{"formula": "WGe2", "sg": "P6222", "xc": "DFT (PBEsol)", "bulk modulus [GPa]": 190}
{"formula": "Ta₂CrTe₆", "sg": "C2/m", "xc": "optB86b-vdW", "remark": "doubtful: it includes the strain energy of another functional's geometry", "formation energy [eV/atom]": -0.23}
{"formula": "MgAgAlSe3", "sg": "Cc", "xc": "BEEF-vdW", "remark": "doubtful: it includes the strain energy of another functional's geometry", "energy relative to the Cm order with 71% unlike pairs [meV/atom]": -8.693}
{"formula": "CdZn₃Se₄", "sg": "I4̄2m", "xc": "DD-r²SCANH", "calculated band gap [eV]": 2.41, "measured": "CdZn3Se4 (alloy, F-43m): band gap = 2.46 eV (film, 15 K, photoluminescence)"}
{"formula": "Be₂Si₂P₃Sb", "sg": "C2", "xc": "DFT (r2SCAN)", "bulk modulus [GPa]": 88}
{"formula": "Co₄Pd₅In", "sg": "P4/mmm", "xc": "MACE-MPA-0 (machine-learned potential)", "shear modulus (Hill average) [GPa]": 69.27, "Young's modulus (Hill average) [GPa]": 182.2, "elastic constant C11 [GPa]": 258.0, "elastic constant C12 [GPa]": 81.34, "elastic constant C13 [GPa]": 141.6, "elastic constant C33 [GPa]": 239.9}
{"formula": "PdNi₂InSb", "sg": "P3m1", "case": "+1% biaxial strain in the (0001) plane", "xc": "DFT (r2SCAN)", "lattice constant a [Å]": 4.242, "lattice constant c [Å]": 5.317, "density [g/cm³]": 9.226, "mean distance to the nearest neighbour [Å]": 2.557, "shortest distance from In to its first shell of neighbours [Å]": 2.627, "longest distance from In to its first shell of neighbours [Å]": 2.817}
{"formula": "VNiSi", "sg": "Pnma", "case": "-2% biaxial strain in the (010) plane", "xc": "DFT (r2SCAN)", "volume [Å³/atom]": 11.8}
{"formula": "Ti₆NbAl₅", "sg": "P2/m", "case": "at 16 GPa", "xc": "hybrid DFT (HSE06)", "calculated band gap [eV]": 0.00}
{"formula": "CsInSe2", "sg": "C2/c", "xc": "hybrid DFT (HSE06)", "calculated smallest direct gap [eV]": 2.980, "hole mass (harmonic mean over directions) [m_e]": 1.305}
{"formula": "Sr₂HfTiO₆", "sg": "P4mm", "xc": "DFT (PBEsol)", "volume [Å³/atom]": 12.8}
{"formula": "Ga₂Si₂O₇", "sg": "C2/m", "case": "-3.6% uniaxial strain along [001]", "xc": "GLLB-SC", "remark": "doubtful: the differences between the cells may be largely numerical noise or rounding", "mean electron effective mass [m_e]": 0.43}
{"formula": "CdAl2O4", "sg": "P-42m", "xc": "DFT (r2SCAN)", "bulk modulus [GPa]": 115}
{"formula": "Ca₃SiO₅", "sg": "I4/mcm", "xc": "hybrid DFT (HSE06)", "calculated smallest direct gap [eV]": 5.871}
{"formula": "C₃₈H₄₀Cl₆N₆O₂S₂", "sg": "P1̄", "case": "at 2 GPa", "xc": "r²SCAN+D3(BJ)", "remark": "doubtful: the cell isn't fully relaxed", "calculated band gap [eV]": 0.68}
{"formula": "HfWCSi", "sg": "R3m", "case": "at 5 GPa", "xc": "DFT-LDA", "remark": "doubtful: the average over energy may be far from the value at the Fermi level itself, and can even change the other way", "density of states within about 0.2 eV of the Fermi level [states/eV per atom]": 0.318}